DFT results

When Cd3ZnSe4 (space group R3m) is calculated with HSEsol, the calculated band gap is 1.50 eV.

We ran HSE06 on InSeH (space group P-1) and found that its calculated band gap is 0.00 eV.

When ZrNiAuAl (space group P-3m1, no. 164) is calculated with LDA, the calculated band gap is 0.00 eV.

We ran DD-RSH-CAM on YAlSe<sub>3</sub> (space group R3m, no. 160) (on the lattice of BiAlSe3) and found that its calculated band gap is 2.41 eV.

We ran BEEF-vdW on AlBN<sub>2</sub> (space group Pmn2<sub>1</sub>, no. 31) (-1.5% biaxial strain in the (001) plane) and found that its calculated band gap is 4.54 eV.

When chalcopyrite MgSiN<sub>2</sub> (space group I-42d, no. 122) (at 5 GPa) is calculated with evGW0@PBEsol, the calculated band gap is 5.01 eV. Measurements on MgSiN2 (wurtzite-type superstructure, orthorhombic, Pna21) at ambient pressure find a band gap of 5.6 eV (powder, X-ray absorption and emission spectroscopy).

When V5RuSi2 (space group P-4m2) (on the lattice of V5RuGe2) is calculated with HSEsol, the calculated band gap is 0.00 eV.

When PtPdIn (space group C2/m, no. 12) (+5.4% shear strain between [010] and [001]) is calculated with PBEsol+DMFT, the calculated band gap is 0.00 eV.

When AlBiCl<sub>6</sub> (space group P312, no. 149) is calculated with rVV10, the calculated band gap is 3.36 eV.

We ran PBEsol on cinnabar-phase CdTe (+1% uniaxial strain along [1-100]) (remark: doubtful: the gap is so narrow that the bands may be crossed or inverted) and found that its calculated band gap is 0.08 eV. Measurements on unstrained CdTe (F-43m) find a band gap of 1.45 eV (bulk).

When Pt<sub>3</sub>Zn (space group I4/mmm, no. 139) is calculated with HSE06, the calculated band gap is 0.00 eV.

When CaF2-type PtAl<sub>2</sub> is calculated with GW (G0W0 from PBEsol), the calculated band gap is 0.00 eV. Experiment gives it a band gap of 0 eV (a metal, no gap).

When RuIr3 (space group Fmmm) is calculated with HSE06, the calculated band gap is 0.00 eV.

When NiCu<sub>3</sub>Ag<sub>2</sub> (space group P-3m1, no. 164) (+2% uniaxial strain along [0001]) is calculated with LDA, the calculated band gap is 0.00 eV.

When MgRuSi<sub>2</sub>O<sub>6</sub> (space group C2/m, no. 12) is calculated with r2SCAN, the calculated band gap is 1.34 eV.

When ZrGe<sub>2</sub>O<sub>6</sub> (space group P-31m, no. 162) is calculated with r2SCAN+D3(BJ)-ATM, the calculated band gap is 4.17 eV.